DFT results

- CoPt [Pm-3m]: DFT-PBE volume 13.7 Å³/atom; vs lab value: CoPt (P4/mmm): volume = 13.34 Å³/atom (diffraction)
- Cu2MgSnS4 (copper magnesium tin sulfide) [I-4]: WC volume 20.6 Å³/atom
- SnMgSiGeN4 [Cm], (001)-plane biaxial strain: +2%: DFT-PBEsol volume 13.0 Å³/atom
- Hg2ZnS2Se [P3m1], -2% uniaxial deformation along [1-100]: Stillinger-Weber (force field) volume 24.1 Å³/atom
- ordered Ga0.5Al0.5N [R-3m], (0001)-plane biaxial strain: -1%: revPBE+D3 volume 8.8 Å³/atom
- Te2MoO9 [P4/mmm]: DFT-PBE volume 14.1 Å³/atom
- SnPtS2Se2 [Pm]: MACE-MPA-0+D3(BJ) (machine-learned potential) volume 21.8 Å³/atom
- GaAl2N3 [P3m1]: PET-MAD-S 1.6 (machine-learned potential) volume 10.8 Å³/atom
- Sb2IrAlO6 [Pmm2]: DFT (LDA) volume 11.5 Å³/atom
- GeSc2S2Te2 [Cm], at 4 GPa: DFT-r2SCAN volume 23.8 Å³/atom
- ordered Sc0.5Ga0.5N [P3m1], P = 3 GPa: PET-MAD-S 1.6 (machine-learned potential) volume 12.6 Å³/atom
- WZ indium arsenide: PBE+D3(BJ) volume 28.9 Å³/atom; vs lab value: InAs (F-43m): volume = 27.79 Å³/atom (diffraction)
- TlGaSeTe [Fmmm], -2% uniaxial strain along [100]: DFT-PBE volume 29.8 Å³/atom
- CuZnSe2 [Pmc21]: DFT-PBE volume 22.2 Å³/atom
- In5AlN6 [R3], -1.2% biaxial strain in the (0001) plane: DFT-PBE volume 14.8 Å³/atom
- Fe2O3 (ferric oxide) [R-3c]: MACE-MPA-0 (machine-learned potential) volume 10.9 Å³/atom; vs lab value: Fe2O3 (C2/c): volume = 10.07 Å³/atom (293 K, diffraction)